* InGaP₂ (R3m, No. 160), at the lattice parameters of InGaAs₂: DFT (r2SCAN) compression modulus 44 GPa
* BaCaRu₂O₆ (P4/mmm, No. 123): MACE-MPA-0 (machine-learned potential) compression modulus 168 GPa
* BaSrNb₂O₆ (Fm3̄m, No. 225): MACE-MPA-0 (machine-learned potential) compression modulus 163 GPa
* ideal beta-cristobalite GeO2 (Fd-3m): DFT-PBE compression modulus 107 GPa; vs observed: GeO2 (P42/mnm): bulk modulus 247 GPa (powder, diamond-anvil X-ray diffraction)